{"formula": "Li2CN2", "sg": "R-3m", "xc": "DFT-PBEsol", "lowest optical phonon at the zone centre (negative if imaginary) [cm⁻¹]": 194.2, "mean electronic relative permittivity": 2.988, "long-wavelength refractive index (mean over directions)": 1.729, "birefringence (extraordinary less ordinary index)": 0.469}
{"formula": "Ca2Ta2O7", "sg": "Fd-3m", "case": "-3% uniaxial strain along [111]", "xc": "DFT-PBEsol", "volume [Å³/atom]": 13, "observed": "unstrained Ca2Ta2O7 (Fd-3m): volume 12.67 Å³/atom (diffraction)"}
{"formula": "TaVWRu", "sg": "P4mm", "case": "-3% uniaxial strain along [110]", "xc": "rev-vdW-DF2", "computed band gap [eV]": 0.0}
{"formula": "LaRh2P2 (lanthanum rhodium phosphide)", "sg": "I4/mmm", "xc": "PET-OMat-S (machine-learned potential)", "remark": "without LO-TO splitting", "top optical phonon [cm-1]": 332}